Calculated properties

Q: What does GGA-PBE give for HfTiC2 (C2/m)?
A: The density of states within about 0.4 eV of the Fermi energy is 0.162 states/eV per atom.

Task: estimate the RPBE result for Cu.
Answer: density of states within about 0.4 eV of the Fermi energy 0.308 states/eV per atom, polarization-averaged intraband plasma energy 8.861 eV and mean ρ_0 × λ over crystal directions 6.781 10⁻¹⁶ Ω m²
When it is measured, the plasma energy is 8.8 eV (Drude fit to optical data).

Task: estimate the RPBE result for Co4Mn2TiSb (P4/mmm) (1 + 1 superlattice).
Answer: density of states within about 0.4 eV of the Fermi energy 0.386 states/eV per atom, spin polarisation near the Fermi level 38.07 % and largest local spin magnetic moment μ_spin 3.404 μB

Task: estimate the PBE+U result for RuBiO3 (R3c) (remark: doubtful).
Answer: density of states within about 0.4 eV of the Fermi energy 0.575 states/eV per atom